{"formula": "Al2BAs3", "sg": "I-4m2, #119", "case": "at 4 GPa", "xc": "DFT-r2SCAN", "unit-cell parameter a [Å]": 3.719, "c lattice constant [Å]": 16.41, "calculated density [g/cm^3]": 4.238, "avg. NN distance r_NN [Å]": 2.273, "shortest bond length from As to its first coordination sphere [Å]": 2.172, "d_max from As to its first coordination shell [Å]": 2.390}
{"formula": "ordered Mg0.25Cd0.75Se0.5Te0.5", "sg": "Amm2, #38", "xc": "DFT-HSE06", "unit-cell parameter a [Å]": 4.478, "lattice parameter b [Å]": 8.941, "c lattice constant [Å]": 12.60, "calculated density [g/cm^3]": 5.102, "avg. NN distance r_NN [Å]": 2.688, "average bond length from Se to its 4 closest atoms [Å]": 2.671}
{"formula": "CoPdGe4", "sg": "R-3m, #166", "case": "biaxially strained by -1% in the (0001) plane", "xc": "DFT-r2SCAN", "unit-cell parameter a [Å]": 4.000, "c lattice constant [Å]": 21.18, "calculated density [g/cm^3]": 7.739, "avg. NN distance r_NN [Å]": 2.445, "shortest bond length from Co to its first coordination sphere [Å]": 2.398, "d_max from Co to its first coordination shell [Å]": 2.452}
{"formula": "Bi2Te2S", "sg": "C2/m, #12", "xc": "r²SCAN+D3(BJ)", "unit-cell parameter a [Å]": 7.370, "lattice parameter b [Å]": 4.254, "c lattice constant [Å]": 10.45, "calculated density [g/cm^3]": 7.355, "avg. NN distance r_NN [Å]": 3.014, "average bond length from Bi to its 6 closest atoms [Å]": 3.017, "measured": "Bi2Te2S (tetradymite, R-3m): density = 7.3 g/cm³ (natural mineral)"}
{"formula": "TiTa3", "sg": "P4/mmm, #123", "xc": "DFT-PBEsol", "unit-cell parameter a [Å]": 4.617, "c lattice constant [Å]": 3.250, "calculated density [g/cm^3]": 14.16, "avg. NN distance r_NN [Å]": 2.823}
{"formula": "Ti2MoAlN2", "sg": "Imm2, #44", "case": "at 16 GPa", "xc": "DFT-r2SCAN", "unit-cell parameter a [Å]": 4.083, "lattice parameter b [Å]": 4.052, "c lattice constant [Å]": 8.096, "calculated density [g/cm^3]": 6.117, "avg. NN distance r_NN [Å]": 1.983, "shortest bond length from Ti to its first coordination sphere [Å]": 2.003}
{"formula": "ordered Mg0.6Zn0.4Te", "sg": "I-4m2, #119", "case": "uniaxial strain ε = +0.75% along [001]", "xc": "DFT-r2SCAN", "unit-cell parameter a [Å]": 4.448, "c lattice constant [Å]": 32.08, "calculated density [g/cm^3]": 4.405, "avg. NN distance r_NN [Å]": 2.721, "shortest bond length from Te to its first coordination sphere [Å]": 2.677, "d_max from Te to its first coordination shell [Å]": 2.787}
{"formula": "CdHg5Te6", "sg": "P3m1", "case": "+0.8% uniaxial strain along [0001]", "xc": "DFT-r2SCAN", "unit-cell parameter a [Å]": 4.637, "c lattice constant [Å]": 22.94, "calculated density [g/cm^3]": 7.312, "avg. NN distance r_NN [Å]": 2.848, "shortest bond length from Te to its first coordination sphere [Å]": 2.843, "d_max from Te to its first coordination shell [Å]": 2.858}
{"formula": "V5Mo", "sg": "P-3m1", "case": "+2.4% biaxial strain in the (0001) plane", "xc": "DFT-r2SCAN", "unit-cell parameter a [Å]": 4.354, "c lattice constant [Å]": 5.014, "calculated density [g/cm^3]": 7.072, "avg. NN distance r_NN [Å]": 2.467, "shortest bond length from V to its first coordination sphere [Å]": 2.446, "d_max from V to its first coordination shell [Å]": 3.053}
{"formula": "ordered AgInSe1.5S0.5", "sg": "Pm, #6", "xc": "DFT-r2SCAN", "unit-cell parameter a [Å]": 5.971, "lattice parameter b [Å]": 4.305, "c lattice constant [Å]": 8.559, "calculated density [g/cm^3]": 5.392, "avg. NN distance r_NN [Å]": 2.511, "conventional unit cell angle β [°]": 90.12}
{"formula": "ordered Si0.5Ge0.25Sn0.25", "sg": "Fmm2, #42", "case": "at 1 GPa", "xc": "DFT-r2SCAN", "unit-cell parameter a [Å]": 4.033, "lattice parameter b [Å]": 9.650, "c lattice constant [Å]": 10.29, "calculated density [g/cm^3]": 4.106, "avg. NN distance r_NN [Å]": 2.436, "shortest bond length from Sn to its first coordination sphere [Å]": 2.579}
{"formula": "VTa2Nb2", "sg": "P-1", "xc": "DFT-PBEsol", "unit-cell parameter a [Å]": 2.817, "lattice parameter b [Å]": 4.553, "c lattice constant [Å]": 6.969, "calculated density [g/cm^3]": 11.88, "avg. NN distance r_NN [Å]": 2.726, "average bond length from V to its 14 closest atoms [Å]": 2.954}
{"formula": "TaNb5AsP5", "sg": "Imm2, #44", "xc": "DFT-r2SCAN", "unit-cell parameter a [Å]": 3.349, "lattice parameter b [Å]": 3.358, "c lattice constant [Å]": 34.58, "calculated density [g/cm^3]": 7.475, "avg. NN distance r_NN [Å]": 2.544}
{"formula": "SbSO", "sg": "I4/mmm", "case": "+1% uniaxial strain along [110]", "xc": "DFT-r2SCAN", "unit-cell parameter a [Å]": 3.841, "c lattice constant [Å]": 14.30, "calculated density [g/cm^3]": 5.347, "avg. NN distance r_NN [Å]": 2.204, "shortest bond length from O to its first coordination sphere [Å]": 2.279, "d_max from O to its first coordination shell [Å]": 2.279}
{"formula": "Cs2K2ZnP2", "sg": "R-3m, #166", "xc": "DFT-r2SCAN", "unit-cell parameter a [Å]": 6.034, "c lattice constant [Å]": 25.78, "calculated density [g/cm^3]": 2.888, "avg. NN distance r_NN [Å]": 2.882, "shortest bond length from P to its first coordination sphere [Å]": 2.199, "d_max from P to its first coordination shell [Å]": 2.199}
{"formula": "B20 RhGe", "xc": "DFT-PBEsol", "unit-cell parameter a [Å]": 4.844, "calculated density [g/cm^3]": 10.26, "avg. NN distance r_NN [Å]": 2.458, "measured": "a = 4.859 Å (295 K, powder X-ray diffraction); RhGe (orthorhombic, Pnma): density = 9.7 g/cm³"}
{"formula": "In5NP2As2", "sg": "R3m, #160", "case": "biaxially strained by -1.6% in the (0001) plane", "xc": "DFT-r2SCAN", "unit-cell parameter a [Å]": 4.045, "c lattice constant [Å]": 51.06, "calculated density [g/cm^3]": 5.508, "avg. NN distance r_NN [Å]": 2.447, "shortest bond length from As to its first coordination sphere [Å]": 2.565, "d_max from As to its first coordination shell [Å]": 2.624}
{"formula": "L12 NbRh3", "xc": "DFT-r2SCAN", "unit-cell parameter a [Å]": 3.866, "calculated density [g/cm^3]": 11.54, "avg. NN distance r_NN [Å]": 2.734, "shortest bond length from Nb to its first coordination sphere [Å]": 2.734, "d_max from Nb to its first coordination shell [Å]": 2.734, "measured": "a = 3.865 Å (L1_2)"}
{"formula": "RuTe5", "sg": "Cmmm, #65", "case": "at 1.5 GPa", "xc": "r²SCAN+rVV10", "unit-cell parameter a [Å]": 4.012, "lattice parameter b [Å]": 13.96, "c lattice constant [Å]": 5.834, "calculated density [g/cm^3]": 7.513, "avg. NN distance r_NN [Å]": 2.804, "Ru-site bond length averaged over the 6 nearest neighbours [Å]": 2.740}
{"formula": "Ag4In3SnSb4", "sg": "Pm, #6", "xc": "DFT-PBEsol", "remark": "doubtful: the k-mesh, or the interpolation on it, may be too coarse", "unit-cell parameter a [Å]": 6.878, "lattice parameter b [Å]": 5.804, "c lattice constant [Å]": 6.880}
{"formula": "RbCaH2F", "sg": "P4/mmm, #123", "xc": "DFT-HSE06", "unit-cell parameter a [Å]": 4.524, "c lattice constant [Å]": 4.471, "calculated density [g/cm^3]": 2.660, "avg. NN distance r_NN [Å]": 2.435}
{"formula": "TiO2(B)", "xc": "DFT-r2SCAN", "unit-cell parameter a [Å]": 12.21, "lattice parameter b [Å]": 3.744, "c lattice constant [Å]": 6.560, "calculated density [g/cm^3]": 3.699, "avg. NN distance r_NN [Å]": 1.856, "conventional unit cell angle β [°]": 107.0, "measured": "a = 12.179, b = 3.741, c = 6.525 Å (powder, diffraction, on the paper's own axes), density = 3.73 g/cm³ (TiO2(B), monoclinic)"}
{"formula": "Ba4PtP", "sg": "P2/m, #10", "case": "biaxially strained by -1% in the (010) plane", "xc": "DFT-r2SCAN", "unit-cell parameter a [Å]": 7.806, "lattice parameter b [Å]": 4.647, "c lattice constant [Å]": 7.950, "calculated density [g/cm^3]": 4.465, "avg. NN distance r_NN [Å]": 3.118, "shortest bond length from P to its first coordination sphere [Å]": 3.130}
{"formula": "layered LiNbO2", "xc": "DFT-r2SCAN", "unit-cell parameter a [Å]": 2.903, "c lattice constant [Å]": 10.42, "calculated density [g/cm^3]": 5.760, "avg. NN distance r_NN [Å]": 2.116, "shortest bond length from O to its first coordination sphere [Å]": 2.109, "d_max from O to its first coordination shell [Å]": 2.136, "measured": "a = 2.921, c = 10.459 Å (diffraction)"}